r²SCAN run on AlTaZrC [P63mc] finished: density of states within about 0.2 eV of the Fermi level = 0.327 states/eV per atom
r²SCAN run on GaAl2As3 [Imm2], at 1 GPa finished: longest distance from Al to its first shell of neighbours = 2.447 Å, change in volume = -1.286 %
r²SCAN run on Mo8W [I4/mmm], +1.2% equibiaxial strain in (100) (remark: without LO-TO splitting) finished: highest zone-center phonon frequency = 265 cm-1
rSCAN run on AlTi2YC [P4/mmm] finished: density of states within about 0.4 eV of the Fermi level = 0.716 states/eV per atom
PET-MAD-S 1.6 (machine-learned potential) run on Zr6Al2P [P-62m] finished: formation energy = -0.66 eV/atom
r²SCAN run on FeIrCaGe2 [F222] finished: density of states within about 0.4 eV of the Fermi level = 0.542 states/eV per atom, spin polarisation near the Fermi level = -11.99 %, largest spin moment on one atom = 2.816 μB
r²SCAN run on HgZnCu2Pt8 [I4/mmm] finished: volume = 14.9 Å³/atom
optB86b-vdW run on γ′-trinickel aluminide [Pm-3m], +2% axial strain in the [001] direction finished: volume = 11.2 Å³/atom
HSEsol run on hafnium indium carbide [R3m] finished: density of states within about 0.2 eV of the Fermi level = 0.179 states/eV per atom, mean Fermi velocity = 7.738 10⁵ m/s
HSE06 run on Sc2Se3 [Pnma], +1.5% biaxial strain in the (001) plane finished: calculated band gap = 0.93 eV; vs observed: unstrained Sc2Se3 (Fddd): band gap 2.13 eV
PBEsol run on AlWMo [Fmm2], lattice fixed to that of TiWAl finished: electron-phonon coupling constant λ = 0.900, electrons' mean free path at 300 K = 3.299 nm
SevenNet-0+D3(BJ) (machine-learned potential) run on Zn5Se3Te2 [Imm2] finished: lowest optical phonon at the zone centre (negative if imaginary) = 38.80 cm⁻¹
PBEsol run on RuO2 [P42/mnm] finished: resistivity from phonons at 300 K (in the basal plane) = 38.70 μΩ cm, resistivity from phonons at 300 K (along c) = 40.36 μΩ cm, electron-phonon coupling constant λ = 0.904, electrons' mean free path at 300 K = 4.350 nm; vs observed: resistivity 50 μΩ cm, resistivity 36 μΩ cm (along c, 295 K, AC four-probe)
RPA@r2SCAN run on BaCa3O4 [Pm-3m] (remark: doubtful: the cell and its end members may not have kept one structure) finished: energy of mixing from BaO and CaO in the Fm-3m structure = 177.8 meV/atom
HSE06 run on FeZrCa2O6 [Fm-3m], lattice fixed to that of Ba2ZrFeO6 finished: calculated band gap = 0.00 eV
PET-OMat-S (machine-learned potential) run on Ni5SiAs [P4/mmm], -1% axial strain in the [001] direction (remark: without LO-TO splitting) finished: highest zone-center phonon frequency = 317 cm-1
PET-MAD-S 1.6 (machine-learned potential) run on AlBN2 [R3m], at 6 GPa finished: volume = 8.0 Å³/atom
GAM run on AuTaHf [P4/nmm] finished: volume = 19.3 Å³/atom
r²SCAN run on BeCs4As2 [R-3m] (remark: without LO-TO splitting) finished: highest zone-center phonon frequency = 779 cm-1
PBEsol run on ZnSn2PbSe3S [Cm] finished: longitudinal speed of sound in a polycrystal = 2.787 km/s, transverse speed of sound in a polycrystal = 1.469 km/s, elastic Debye temperature = 164.3 K
r²SCAN run on GaZn3Ba [I4mm] finished: density of states within about 0.2 eV of the Fermi level = 0.535 states/eV per atom, Drude plasma energy (mean over directions) = 4.874 eV, Drude plasma energy (in the basal plane) = 4.840 eV, Drude plasma energy (along c) = 4.943 eV, resistivity times mean free path, ρλ (mean over directions) = 14.46 10⁻¹⁶ Ω m², resistivity times mean free path, ρλ (in the basal plane) = 13.57 10⁻¹⁶ Ω m²
r²SCAN run on ZnCo2Zr [I4/mmm], lattice fixed to that of VCo2Zn finished: density of states within about 0.2 eV of the Fermi level = 0.215 states/eV per atom, mean Fermi velocity = 3.996 10⁵ m/s, largest spin moment on one atom = 0.000 μB
HSE06 run on ZrWS2Se2 [P3m1], +1.6% equibiaxial strain in (0001) finished: calculated band gap = 0.00 eV
PBEsol run on Be2CuInTe4 [I-42m] finished: formation energy = -0.25 eV/atom